Computed values

Formula  Symmetry  System  experimental value  Method  Volume [Å³ per atom]
ordered Zr0.5Ti0.5S2  P2/m, no. 10  -  -  HSE06+D3(BJ)  20
NiAs-type SnCu  P63/mmc, no. 194  -  volume 19.33 Å³/atom (diffraction)  PET-OMat-S (machine-learned potential)  19
CdIn2SeTe3  P1, no. 1  -  -  LDA  32
CdIn2SiN4  I-42m, no. 121  at 10 GPa  -  LDA  13
CsTiO6Cl  P312, no. 149  +1.2% biaxial strain in the (0001) plane  -  LDA  15
TaNb3C2As2  P3m1  -  -  PET-OMat-S (machine-learned potential)  15
YSi2  C2/m, no. 12  -  YSi2 (P6/mmm): volume 17.71 Å³/atom (diffraction)  r²SCAN  22
CGe2Si2  Imm2, no. 44  -  -  GGA-PBEsol  17